With PBEsol, we obtain for Pt2 Si1 (No. 194) a density of states within about 0.2 eV of the Fermi level of 0.406 states/eV per atom.

Calculations on Ag1 Cu2 Sn1 (No. 216) with PW91 yield a density of states within about 0.2 eV of the Fermi level of 0.228 states/eV per atom and a mean Fermi velocity of 11.56 10⁵ m/s.

Calculations on As1 Bi1 (No. 160) (in the SbAs lattice) with PBEsol yield a density of states within about 0.2 eV of the Fermi level of 0.073 states/eV per atom.

Calculations on H3 Pb1 Zr1 (No. 63) with PBEsol yield a density of states within about 0.2 eV of the Fermi level of 0.204 states/eV per atom.

Calculations on Al3 Cu1 Ir1 Mo3 (No. 156) (+2% biaxial strain in (0001), no Poisson relaxation) with PBEsol yield a density of states within about 0.2 eV of the Fermi level of 0.544 states/eV per atom, an energy relative to the unstrained cell of 14.57 meV/atom and a mean in-plane stress, positive in tension of 7.301 GPa.

With PW91, we obtain for WTiO4 (I-4m2) (+2% biaxial strain in the (001) plane) a density of states within about 0.2 eV of the Fermi level of 0.411 states/eV per atom.

Calculations on WTiS2Se2 (P-6m2) with PBE yield a density of states within about 0.2 eV of the Fermi level of 0.199 states/eV per atom.

Calculations on LaRh3B (Pm-3m) with r²SCAN yield a density of states within about 0.2 eV of the Fermi level of 0.705 states/eV per atom.

With PBEsol, we obtain for Pb3 Si1 (No. 156) a density of states within about 0.2 eV of the Fermi level of 0.336 states/eV per atom.

Calculations on As1 Ga2 In2 Sb3 (No. 25) with LDA (remark: doubtful) yield a density of states within about 0.2 eV of the Fermi level of 0.014 states/eV per atom.

With PBE, we obtain for B2 RuAl (+1% uniaxial deformation along [111]) a density of states within about 0.2 eV of the Fermi level of 0.818 states/eV per atom, a mean Fermi velocity of 5.410 10⁵ m/s, an energy relative to the unstrained cell of 1.233 meV/atom and a uniaxial stress, positive in tension of 2.982 GPa.

Calculations on Hf2Au3Ga3 (Amm2) with PBE yield a density of states within about 0.2 eV of the Fermi level of 0.511 states/eV per atom.

With PBE, we obtain for ordered Hf0.4Ti0.6N (No. 139) (+2.4% uniaxial deformation along [001]) a density of states within about 0.2 eV of the Fermi level of 0.400 states/eV per atom, an energy relative to the unstrained cell of 8.284 meV/atom and a uniaxial stress, positive in tension of 9.813 GPa.

With PBE, we obtain for C1 Hf3 N4 Zr2 (No. 160) (in the Hf3Ti2CN4 lattice) (remark: doubtful) a density of states within about 0.2 eV of the Fermi level of 0.289 states/eV per atom.

Calculations on Hf3MoN2 (Amm2) (on the lattice of Hf3ZrN2) with TPSS yield a density of states within about 0.2 eV of the Fermi level of 0.534 states/eV per atom.

Calculations on CoPtCu (P3m1) with PBE yield a density of states within about 0.2 eV of the Fermi level of 0.915 states/eV per atom, a spin polarisation near the Fermi level of -62.27 % and a largest spin moment on one atom of 1.771 μB.

With r2SCAN+D3(BJ)-ATM, we obtain for BaVS3 (P63/mmc) a density of states within about 0.2 eV of the Fermi level of 0.572 states/eV per atom, a spin polarisation near the Fermi level of 78.65 % and a largest spin moment on one atom of 0.983 μB.

With r²SCAN, we obtain for Se4 Sn1 Zr1 (No. 65) a density of states within about 0.2 eV of the Fermi level of 0.145 states/eV per atom.

Calculations on Ag1 N1 Pb1 (No. 186) with PBEsol (remark: doubtful) yield a density of states within about 0.2 eV of the Fermi level of 0.126 states/eV per atom.

With r²SCAN, we obtain for β-tin Ge (I41/amd) a density of states within about 0.2 eV of the Fermi level of 0.361 states/eV per atom and a mean Fermi velocity of 14.30 10⁵ m/s.

With WC, we obtain for Al1 Mn1 Ni1 (No. 194) a density of states within about 0.2 eV of the Fermi level of 0.664 states/eV per atom, a spin polarisation near the Fermi level of -39.54 % and a largest spin moment on one atom of 2.837 μB.

With PBE, we obtain for Ba1 Bi2 Pd2 (No. 123) a density of states within about 0.2 eV of the Fermi level of 0.510 states/eV per atom.

Calculations on C1 Hf2 N3 Zr2 (No. 44) with WC yield a density of states within about 0.2 eV of the Fermi level of 0.267 states/eV per atom.

With LDA, we obtain for Na1 Se2 Tl1 (No. 119) a density of states within about 0.2 eV of the Fermi level of 0.324 states/eV per atom.

Calculations on body-centered cubic Li with PBEsol+SOC yield a density of states within about 0.2 eV of the Fermi level of 0.484 states/eV per atom, a mean Fermi velocity of 8.337 10⁵ m/s, a shear modulus (Hill average) of 4.33 GPa, a Young's modulus (Hill average) of 11.73 GPa, an elastic constant C11 of 14.66 GPa and an elastic constant C12 of 13.02 GPa. Measurements on it find a shear modulus of 4.4 GPa (Voigt-Reuss-Hill average of measured elastic constants), a Young's modulus of 11 GPa (bcc, 298 K), a C11 of 13.5 GPa (bcc, 298 K) and a C12 of 11 GPa (single crystal, 300 K, adiabatic).

With PBEsol+SOC, we obtain for Na1 Sb1 (No. 123) (remark: doubtful) a density of states within about 0.2 eV of the Fermi level of 0.303 states/eV per atom.

With WC, we obtain for NbO2 (I41/amd) (+1.5% biaxial strain in the (001) plane) a density of states within about 0.2 eV of the Fermi level of 0.276 states/eV per atom.

With r2SCAN+D3(BJ), we obtain for α-Ca a density of states within about 0.2 eV of the Fermi level of 1.184 states/eV per atom, a mean Fermi velocity of 4.648 10⁵ m/s, a Drude plasma energy (mean over directions) of 4.665 eV and a resistivity times mean free path, ρλ (mean over directions) of 12.61 10⁻¹⁶ Ω m².

With LDA, we obtain for N1 Ti1 (No. 194) a density of states within about 0.2 eV of the Fermi level of 0.353 states/eV per atom.

Calculations on Bi1 O3 Ru1 (No. 161) (strained +6.75% in shear between [0001] and [1-100]) with r²SCAN yield a density of states within about 0.2 eV of the Fermi level of 0.633 states/eV per atom, an energy relative to the unstrained cell of 14.71 meV/atom and a shear stress of 5.719 GPa.

Calculations on SiSn (C2/c) with LDA yield a density of states within about 0.2 eV of the Fermi level of 0.201 states/eV per atom.

Calculations on ordered Ge1.5Si0.5C (No. 156) (under 0.5 GPa pressure) with GFN1-xTB (tight binding) yield a density of states within about 0.2 eV of the Fermi level of 0.321 states/eV per atom.